First-principles data

MnSb₄Se₇ (C2/m, no. 12), V_Se⁰ (next to 1 Mn and 3 Sb), supercell of 36 atoms by PBEsol+DMFT (remark: not the ground state) -> largest long-lived d-shell local moment in the paramagnetic state 4.794 μB, largest instantaneous d-shell magnetic moment 4.816 μB
CuYAs₂ (I4/mmm, no. 139) by SevenNet-l3i5 (machine-learned potential) -> mean atomic volume 18.9 Å3/atom [measured: CuYAs2 (P4/nmm): volume 18.67 Å³/atom (293 K, diffraction)]
lacunar spinel AlV₄S₈ (F4̄3m, no. 216) by r2SCAN+D3(BJ) -> DOS within ~0.4 eV of EF 0.641 states/eV per atom
CuAs3O8 (C2/m), Ge substituting for As (6-fold site), 1 in 12 by PBEsol -> computed E_gap (HOMO-LUMO) 0.000 eV
Al₂CuNi₃ (Cmmm, no. 65), (100)-oriented surface, 3.5 Å thick film by HSE06 (remark: doubtful: it includes the strain energy of another functional's geometry) -> γ_surf 2.08 J/m^2
ErAg2In (Fm-3m), (110) surface, 4.9 Å film by PBEsol -> computed energy band gap 0.00 eV
VBa₃O₅ (I4/mcm, no. 140), Baᵢ⁰, 36-atom host supercell, chemical potentials taken from the elemental phases by r2SCAN -> E_form 4.35 eV
GaAuCa₂ (Fm3̄m, no. 225), (110)-oriented surface, 5.1 Å thick film by PBEsol -> γ_surf 0.72 J/m^2
Ti₅Hf₄Ni₉ (P31m, no. 157) by WC (remark: doubtful: it includes the strain energy of another functional's geometry) -> ΔE_mix vs. P31m NiTi and P31m NiHf -3.731 meV atom⁻¹
ScSb₃S₆ (P2₁/m, no. 11), La_Sc, 1 out of 4 by vdW-DF (remark: doubtful: it includes the strain energy of another functional's geometry) -> substitutional energy -1.20 eV
InSiTe₃ (P3̄1m, no. 162), Bi_In, 1 out of 6 by B1WC -> computed widest gap in the density of states around EF 1.201 eV, computed E_gap (HOMO-LUMO) 1.201 eV
Heusler GaCu₂Sc (Fm3̄m, no. 225), (110)-oriented surface, 10.8 Å thick film by PBEsol -> γ_surf 1.60 J/m^2
AuScBaTe₃ (P2₁/m, no. 11), (001)-oriented surface, 9.6 Å thick film by HSEsol (remark: doubtful: it includes the strain energy of another functional's geometry) -> γ_surf 0.33 J/m^2
BaCoSi2 (Pmmn), Sr substituting for Ba, 1 in 8 by PET-MAD-S 1.6 (machine-learned potential) -> substitutional energy 0.15 eV
Al₃NiCoRh (P3m1, no. 156), (112̄0)-oriented surface, 8.2 Å thick film by LDA -> work function 5.09 eV
Zn₂Pd₅Si (Pbam, no. 55), (100)-oriented surface, 10.7 Å thick film by PBEsol -> DOS within ~0.2 eV of EF 0.304 states/eV per atom
SnLiAs (R3̄m, no. 166), (101̄1)-oriented surface, 10.8 Å thick film by PBEsol -> conduction band minimum below the vacuum level 3.27 eV
In₅PdZr (P4/mmm, no. 123) by HSE06 -> formation enthalpy -0.36 eV per atom
Cu₃O₂F₂ (P2₁/c, no. 14), (010)-oriented surface, 6.0 Å thick film by r2SCAN (remark: doubtful: two programs disagree under PBEsol) -> total magnetic moment per atom 0.43 Bohr magnetons per atom
IrRuTaMg (F4̄3m, no. 216), (110)-oriented surface, 15.4 Å thick film by HSE06 -> work function 4.28 eV
Y2CS (P63/mmc), As substituting for C, 1 in 8 by r2SCAN -> substitutional energy -1.43 eV
Al₂GaP₃ (Cmc2₁, no. 36), (010)-oriented surface, 10.0 Å thick film by HISS+SOC -> computed lowest direct bandgap 2.853 eV
FePd8 (I4/mmm), (110) surface, 11.6 Å film by HSE06 -> computed energy band gap 0.00 eV
MnFe2Ni (P4mm), (110) surface, 6.9 Å film by r2SCAN -> DOS within ~0.2 eV of EF 0.734 states/eV per atom, spin polarization near EF -53.09 %, maximum local spin moment 3.881 μB
La₅CS₄, film, in (110) orientation,, slab thickness ca. 13 Å, Miller indices {210} referred to the underlying cubic lattice by PBEsol -> a-axis lattice constant 5.768 Å, lattice constant b 12.85 Å, average distance from each atom to its closest neighbor 2.729 Å, distance between the outermost atomic planes 11.49 Å
CoPS (Pca2₁, no. 29) by PBEsol+DMFT -> largest long-lived d-shell local moment in the paramagnetic state 0.000 μB, largest instantaneous d-shell magnetic moment 1.293 μB
PdLa₂As (Cmcm, no. 63), V_Pd⁰, 32-atom host supercell, chemical potentials taken from the elemental phases by SOGGA (remark: doubtful: it includes the strain energy of another functional's geometry) -> E_form 1.64 eV
ZnNiYSi₂ (I4̄m2, no. 119) by r2SCAN-L -> computed energy band gap 0.00 eV
Bi₂Sc₂La₂P (I4/mmm, no. 139), P_Bi⁰, supercell of 35 atoms by LDA -> DOS within ~0.4 eV of EF 0.851 states/eV per atom
Nb3Ir (Pm-3n), Na substituting for Nb, 1 in 24 by r2SCAN -> DOS within ~0.4 eV of EF 0.644 states/eV per atom
Al₄Ag₃Co (C222, no. 21) by r2SCAN -> mean atomic volume 15.1 Å3/atom
Hf₄CN₃ (C2/m, no. 12), V_N⁰ (site 4 of 4), supercell of 48 atoms by HISS -> DOS within ~0.4 eV of EF 0.208 states/eV per atom